Computed values

1. VBO4 (P-43n): r2SCAN+U formation energy from the elements -2.4 eV/atom
2. Ge1 Ti3 (#82): r2SCAN meta-GGA formation energy from the elements -0.5 eV/atom
3. La2O3 (C2/m): r2SCAN meta-GGA formation energy from the elements -3.6 eV/atom [experiment: La2O3 (P-3m1): formation enthalpy = -1790 kJ/mol (298 K, thermochemical tables)]
4. Ca1 Ga2 O4 (#63): r2SCAN meta-GGA formation energy from the elements -2.4 eV/atom
5. Hf5PbSnB8 (P-6m2): r2SCAN meta-GGA formation energy from the elements -0.9 eV/atom
6. Cu3 Fe4 O24 V6 (#2): r2SCAN+U formation energy from the elements -1.9 eV/atom
7. As1 Ga1 O6 Si1 (#149): r2SCAN meta-GGA formation energy from the elements -2.0 eV/atom
8. Au2 N2 Ti3 (#166): r2SCAN meta-GGA formation energy from the elements -1.3 eV/atom
9. B36 Tm1 V17 (#65): r2SCAN meta-GGA formation energy from the elements -0.8 eV/atom
10. Al1 Ga1 Rh1 (#216): r2SCAN meta-GGA formation energy from the elements -0.6 eV/atom
11. Cd2 I2 Te1 (#119): r2SCAN+rVV10 formation energy from the elements -0.6 eV/atom
12. Ge1 Pb1 Sn1 Y1 (#63): r2SCAN meta-GGA formation energy from the elements -0.4 eV/atom